DFT results

[r2SCAN+U shifted to the HSE06 gap] CaFe2(PO4)2(OH) in Pbam: refractive index in the long-wavelength limit = 1.82, electronic dielectric constant = 3.32, real part of the complex refractive index at 589 nm = 1.90, optical birefringence (λ → ∞) = 0.033, 589 nm birefringence = 0.096, E_onset (direct absorption, α = 1/μm) = 2.59 eV
[r2SCAN shifted to the HSE06 gap] Tl2(HF2)2F in P-1: refractive index in the long-wavelength limit = 1.71, electronic dielectric constant = 2.93, real part of the complex refractive index at 589 nm = 1.77, optical birefringence (λ → ∞) = 0.229, 589 nm birefringence = 0.301, Abbe number = 16
[r2SCAN+rVV10 shifted to the HSE06 gap] Na2PmErTe4 in P2/m: refractive index in the long-wavelength limit = 2.64, electronic dielectric constant = 6.96, real part of the complex refractive index at 589 nm = 3.00, optical birefringence (λ → ∞) = 0.182, 589 nm birefringence = 0.340, E_onset (direct absorption, α = 1/μm) = 2.70 eV
[r2SCAN shifted to the HSE06 gap] anti-bixbyite Mg3N2: refractive index in the long-wavelength limit = 2.13, electronic dielectric constant = 4.55, real part of the complex refractive index at 589 nm = 2.25, Abbe number = 10, E_onset (direct absorption, α = 1/μm) = 2.76 eV, calculated optical absorption onset relative to Eg = 0.01 eV; vs observed: Mg3N2 (Ia-3): refractive index 2.3 (film, at 886 nm, spectroscopic ellipsometry)
[r2SCAN shifted to the HSE06 gap] perovskite YGaO3 in Pnma: refractive index in the long-wavelength limit = 1.97, electronic dielectric constant = 3.89, real part of the complex refractive index at 589 nm = 2.00, optical birefringence (λ → ∞) = 0.029, 589 nm birefringence = 0.031, Abbe number = 50
[r2SCAN+rVV10 shifted to the HSE06 gap] Ca4GeI4 in C2/m: refractive index in the long-wavelength limit = 2.43, electronic dielectric constant = 5.88, real part of the complex refractive index at 589 nm = 2.91, optical birefringence (λ → ∞) = 0.084, 589 nm birefringence = 0.074, E_onset (direct absorption, α = 1/μm) = 1.24 eV
[r2SCAN+U shifted to the HSE06 gap] LiPbCeBr6 in P-31c: refractive index in the long-wavelength limit = 1.84, electronic dielectric constant = 3.39, real part of the complex refractive index at 589 nm = 1.88, optical birefringence (λ → ∞) = 0.014, 589 nm birefringence = 0.014, Abbe number = 34
[r2SCAN shifted to the HSE06 gap] Cs2BaPa2O7 in I4/mmm: refractive index in the long-wavelength limit = 1.89, electronic dielectric constant = 3.58, real part of the complex refractive index at 589 nm = 1.92, optical birefringence (λ → ∞) = 0.049, 589 nm birefringence = 0.050, Abbe number = 40
[r2SCAN+rVV10 shifted to the HSE06 gap] Tl2InBr3 in R-3c: refractive index in the long-wavelength limit = 2.29, electronic dielectric constant = 5.25, real part of the complex refractive index at 589 nm = 2.49, optical birefringence (λ → ∞) = 0.146, 589 nm birefringence = 0.200, E_onset (direct absorption, α = 1/μm) = 2.01 eV
[r2SCAN+rVV10 shifted to the HSE06 gap] CsRb2I2Br in I4/mmm: refractive index in the long-wavelength limit = 1.67, electronic dielectric constant = 2.81, real part of the complex refractive index at 589 nm = 1.71, optical birefringence (λ → ∞) = 0.004, 589 nm birefringence = 0.004, Abbe number = 30
[r2SCAN+rVV10 shifted to the HSE06 gap] Li2NpBr6 in P-31c: refractive index in the long-wavelength limit = 1.90, electronic dielectric constant = 3.60, real part of the complex refractive index at 589 nm = 1.95, optical birefringence (λ → ∞) = 0.040, 589 nm birefringence = 0.046, Abbe number = 22
[r2SCAN+U+rVV10 shifted to the HSE06 gap] CaCo4(TeO3)4Cl2 in C2/c: refractive index in the long-wavelength limit = 2.01, electronic dielectric constant = 4.02, real part of the complex refractive index at 589 nm = 2.06, optical birefringence (λ → ∞) = 0.109, 589 nm birefringence = 0.124, Abbe number = 24
[r2SCAN+rVV10 shifted to the HSE06 gap] Ba3PdBi2 in Pnma: refractive index in the long-wavelength limit = 3.55, electronic dielectric constant = 12.6, real part of the complex refractive index at 589 nm = 4.04, optical birefringence (λ → ∞) = 0.241, 589 nm birefringence = 0.673, E_onset (direct absorption, α = 1/μm) = 0.74 eV
[r2SCAN shifted to the HSE06 gap] Ca2PbF8 in C2/m: refractive index in the long-wavelength limit = 1.52, electronic dielectric constant = 2.32, real part of the complex refractive index at 589 nm = 1.54, optical birefringence (λ → ∞) = 0.046, 589 nm birefringence = 0.049, Abbe number = 52
[r2SCAN shifted to the HSE06 gap] NaCoMnSe3 in P21/m: refractive index in the long-wavelength limit = 3.11, electronic dielectric constant = 9.67, real part of the complex refractive index at 589 nm = 2.85, optical birefringence (λ → ∞) = 0.824, 589 nm birefringence = 0.523, E_onset (direct absorption, α = 1/μm) = 1.09 eV
[r2SCAN+rVV10 shifted to the HSE06 gap] C12H10N2O5Pb in Cc: refractive index in the long-wavelength limit = 1.77, electronic dielectric constant = 3.14, real part of the complex refractive index at 589 nm = 1.81, optical birefringence (λ → ∞) = 0.114, 589 nm birefringence = 0.124, Abbe number = 25
[r2SCAN+rVV10 shifted to the HSE06 gap] NaTl2GaBr4 in P2/m: refractive index in the long-wavelength limit = 2.19, electronic dielectric constant = 4.79, real part of the complex refractive index at 589 nm = 2.35, optical birefringence (λ → ∞) = 0.037, 589 nm birefringence = 0.032, E_onset (direct absorption, α = 1/μm) = 2.37 eV
[r2SCAN+rVV10 shifted to the HSE06 gap] Sr2InAlSe5 in Cmc2_1: refractive index in the long-wavelength limit = 2.50, electronic dielectric constant = 6.24, real part of the complex refractive index at 589 nm = 2.73, optical birefringence (λ → ∞) = 0.052, 589 nm birefringence = 0.070, E_onset (direct absorption, α = 1/μm) = 2.30 eV
[r2SCAN+rVV10 shifted to the HSE06 gap] BaLa2Te4 in Pnma: refractive index in the long-wavelength limit = 2.78, electronic dielectric constant = 7.74, real part of the complex refractive index at 589 nm = 3.31, optical birefringence (λ → ∞) = 0.024, 589 nm birefringence = 0.147, E_onset (direct absorption, α = 1/μm) = 2.05 eV
[r2SCAN shifted to the HSE06 gap] Ag2SO4 in Fd-3m: refractive index in the long-wavelength limit = 1.89, electronic dielectric constant = 3.58, real part of the complex refractive index at 589 nm = 1.93, Abbe number = 35, E_onset (direct absorption, α = 1/μm) = 4.10 eV, calculated optical absorption onset relative to Eg = 1.26 eV; vs observed: Ag2SO4 (Fddd): refractive index 1.758
[r2SCAN shifted to the HSE06 gap] Na2MgGeS4 in I-4: refractive index in the long-wavelength limit = 2.01, electronic dielectric constant = 4.05, real part of the complex refractive index at 589 nm = 2.09, optical birefringence (λ → ∞) = 0.038, 589 nm birefringence = 0.038, Abbe number = 19
[r2SCAN shifted to the HSE06 gap] Ca4NH5 in Immm: refractive index in the long-wavelength limit = 1.95, electronic dielectric constant = 3.80, real part of the complex refractive index at 589 nm = 2.05, optical birefringence (λ → ∞) = 0.028, 589 nm birefringence = 0.045, E_onset (direct absorption, α = 1/μm) = 3.06 eV
[r2SCAN+rVV10 shifted to the HSE06 gap] K2PuBr2Cl4 in C2/m: refractive index in the long-wavelength limit = 1.78, electronic dielectric constant = 3.15, real part of the complex refractive index at 589 nm = 1.83, optical birefringence (λ → ∞) = 0.080, 589 nm birefringence = 0.109, E_onset (direct absorption, α = 1/μm) = 2.62 eV
[r2SCAN+rVV10 shifted to the HSE06 gap] LiMgSeI in R3m: refractive index in the long-wavelength limit = 1.97, electronic dielectric constant = 3.87, real part of the complex refractive index at 589 nm = 2.03, optical birefringence (λ → ∞) = 0.011, 589 nm birefringence = 0.014, Abbe number = 21